{"formula": "monoclinic TiCl4", "sg": "P2/c, monoclinic", "xc": "HSE06 hybrid DFT", "computed minimum direct energy gap [eV]": 3.743}
{"formula": "V3Cr3Ga2", "sg": "Pmm2", "xc": "DFT (PBE)", "formation enthalpy [eV per atom]": -0.11}
{"formula": "hcp Mg", "sg": "P63/mmc", "xc": "DFT (PBEsol)", "unit-cell edge length a [angstrom]": 3.175, "unit cell dimension c [angstrom]": 5.153, "volumetric mass density [g/cm³]": 1.794, "mean nearest-neighbour distance [angstrom]": 3.162, "lab value": "a = 3.234, c = 5.253 Å (diffraction), density 1.74 g/cm³ (hex)"}
{"formula": "beta′-MgAg", "xc": "EAM (force field)", "energy relative to the P3m1 phase [meV atom⁻¹]": 70.53}